DFT results

Within r²SCAN, RhSnS [P2$_1$/c] is found to have a bulk modulus of 126 GPa.
Within PET-MAD, the (11$\bar{2}$0) facet of IrAl$_3$ [P6$_3$/mmc] is found to have an adsorption energy of whole CO by a learned potential, which relaxed the structures of -1.35 eV.
The V$_{Se}^{×}$ defect in ScInSe$_2$ [R$\bar{3}$m] was studied in r²SCAN, where its change of the net moment by a vacancy equals 0.00 μB.
Within r2SCAN+rVV10, the (310) facet of Zr$_4$TiSiSb$_2$ [I4/mcm] is found to have a surface energy of 1.88 J/m².
ilmenite-type ZnSnO3 [R-3] was studied in HSE, where its theoretical band gap equals 3.38 eV. Experimentally, ZnSnO3 (R-3) has a band gap of 3.7 eV (powder, optical absorption).
Within r²SCAN, ZrNbTc$_2$ [Fm$\bar{3}$m] is found to have a magnetic moment of 0.00 μB per atom.
Within r²SCAN, the (110) facet of La$_3$Au$_3$Sb$_4$ [I$\bar{4}$3d] is found to have a surface energy of 0.92 J/m².
The (111) facet of Nb$_6$PdGa [Pm$\bar{3}$] was studied in RPBE, where its adsorption energy of N by RPBE equals -2.66 eV.
HgIn$_2$Se$_3$ [C2/m] was studied in DD-r2SCANH with spin-orbit coupling, where its theoretical band gap equals 2.17 eV.
Within r²SCAN, BiTeSe [C2/m] is found to have a density of 6.69 g/cm³, an energy above competing phases of 43 meV/atom and a cohesive energy of 2.63 eV/atom.
Within HSE, CuInS$_2$ [Pna2$_1$] is found to have a formation energy of -0.63 eV per atom. Experimentally, CuInS2 (I-42d) has a formation enthalpy of -221.7 kJ/mol.
Within r2SCAN+rVV10, chalcopyrite MgSnSb$_2$ is found to have a formation energy of -0.19 eV per atom.